With DFT (PBE), we obtain for Cd5S4Se (space group C2/m) a formation enthalpy of -0.49 eV per atom. Calculations on H2CdGeO4 (space group Pm) with HSE06@PBE yield a calculated energy gap of 3.05 eV. With MACE-MPA-0 (machine-learned potential), we obtain for AuLiTe4 (space group P2/c) a K0 of 24 GPa. With DFT (PBE), we obtain for MoHfN2 (space group #164) (biaxial ε∥ = -1%, (11-20) plane) an ε⊥ (normal to the (11-20) plane) of 0.733 %. Calculations on TiZrCaSrO6 (space group #85) (+2.4% uniaxial deformation along [110]) with DFT (PBE) yield a c-axis length of 8.073 angstrom, a ρ of 4.631 g/cm³, a mean NN distance of 2.100 angstrom, a min. Sr–1NN distance of 2.599 angstrom, a longest Sr–X distance (X = first-shell neighbor) of 2.844 angstrom and a ⟨ε⊥⟩ of -0.475 %. Calculations on BiTeCl (space group #186) (biaxial ε∥ = -1%, (0001) plane) with PBE+D3(BJ) yield an ε⊥ (normal to the (0001) plane) of 1.078 %. With DFT (PBE), we obtain for PbHg2P2 (space group #115) a D(E) averaged from about 0.2 eV below to about 0.2 eV above EF of 0.470 states/eV per atom. As measured, unstrained Mg3As2 (Pn-3m) has a volume of 22.70 Å³/atom (diffraction). With DFT-LDA, we obtain for Mg3As2 (space group Pn-3m) (+2.4% biaxial strain in the (001) plane) a cell volume per atom of 23.5 Å³ per atom. With PET-MAD-S 1.6+D3(BJ) (machine-learned potential), we obtain for Zn2NCl (space group #156) (+2% (0001) biaxial strain, out-of-plane dimension fixed) (remark: without LO-TO splitting) a highest optical phonon frequency at Γ of 640 cm^-1. With PET-OMat-S (machine-learned potential), we obtain for PbMgSSe (space group P4/mmm) (remark: without LO-TO splitting) a highest optical phonon frequency at Γ of 178 cm^-1. Calculations on MgZnO2 (space group P3m1) (-0.8% biaxial strain in the (0001) plane) with PET-MAD-S 1.6 (machine-learned potential) yield a cell volume per atom of 11.7 Å³ per atom. With r2SCAN meta-GGA, we obtain for hcp Cu (remark: without LO-TO splitting) a highest optical phonon frequency at Γ of 254 cm^-1. Calculations on hexagonal Pt2Si (+1.2% uniaxial deformation along [0001]) with r2SCAN meta-GGA yield a D(E) averaged from about 0.2 eV below to about 0.2 eV above EF of 0.199 states/eV per atom, a strain-induced change in total energy of 0.844 meV per atom and a tension-positive uniaxial stress of 1.441 GPa. With SevenNet-l3i5 (machine-learned potential), we obtain for CdGeN2 (space group #156) a formation enthalpy of 0.29 eV per atom. Experiment gives MgGeO3 (C2/c) a volume of 10.88 Å³/atom (293 K, diffraction). With DFT (PBEsol), we obtain for MgGeO3 (space group #155) a cell volume per atom of 9.7 Å³ per atom. With LAK, we obtain for Sr2MgWO6 (space group I4/m) (at 10 GPa) a cell volume per atom of 11.9 Å³ per atom. Calculations on Ta3WC4 (space group R-3m) (+2% uniaxial strain along [0001]) with DFT (PBEsol) yield a ⟨ε⊥⟩ of -0.567 %. With DFT-LDA, we obtain for AlInAsSb (space group #160) a lowest optical-branch frequency at the BZ center (negative for an imaginary mode) of 46.32 cm^-1. With r2SCAN meta-GGA, we obtain for Ta3VO10 (space group Pm) (remark: doubtful: it includes the strain energy of another functional's geometry) a formation enthalpy of -2.92 eV per atom. With SevenNet-0 (machine-learned potential), we obtain for NiRuGe2 (space group #123) (biaxial ε∥ = -1.5%, (001) plane) (remark: without LO-TO splitting) a highest optical phonon frequency at Γ of 182 cm^-1. Calculations on In3GaSe4 (space group P3m1) with PBE+D3(BJ) yield a cell volume per atom of 28.0 Å³ per atom. Calculations on AlInPAs (space group #160) with DFT (PBE) yield a calculated energy gap of 0.60 eV. With DFT (PBE), we obtain for PtSn3S7Se (space group #160) (-0.5% uniaxial deformation along [0001]) a calculated minimum direct band gap of 0.767 eV. Calculations on NiIrTi2Si2 (space group #11) (+0.75% uniaxial deformation along [001]) with r2SCAN meta-GGA yield a strain-induced change in total energy of 0.514 meV per atom and a tension-positive uniaxial stress of 1.911 GPa. With r2SCANh, we obtain for Sc2InBN4 (space group #8) (biaxial ε∥ = -1.5%, (010) plane) a calculated minimum direct band gap of 1.956 eV. With DFT (PBEsol), we obtain for Be2Zn2STe3 (space group Cm) a formation enthalpy of -0.48 eV per atom. Calculations on Mg2TiGeO6 (space group R3) (-0.8% uniaxial strain along [0001]) with MACE-MPA-0 (machine-learned potential) yield a strain-induced change in total energy of 0.480 meV per atom and a tension-positive uniaxial stress of -1.857 GPa. With PBE+U, we obtain for HfCo2O5 (space group #63) a magnetization M of 0.00 Bohr magnetons per atom. With PET-OMat-S (machine-learned potential), we obtain for Ta3Al4C6 (space group #166) a GH of 134.9 GPa, a Hill-averaged Young's modulus of 334.4 GPa, a single-crystal elastic constant C11 of 397.0 GPa, a single-crystal elastic constant C12 of 146.9 GPa, a single-crystal elastic constant C13 of 108.3 GPa and a single-crystal elastic constant C33 of 401.6 GPa. With DFT (PBEsol), we obtain for Zn5CdMg2O8 (space group #160) (remark: doubtful: the gap is so narrow that the bands may be inverted) an electron effective mass m* of 0.16 m0. With DFT (PBE), we obtain for MoWSSe3 (space group #156) a calculated minimum direct band gap of 0.937 eV. Measurements on Sb (R-3m) find a volume of 30.14 Å³/atom (diffraction). With DFT-LDA, we obtain for rhombohedral Sb (space group R-3m) a cell volume per atom of 29.7 Å³ per atom.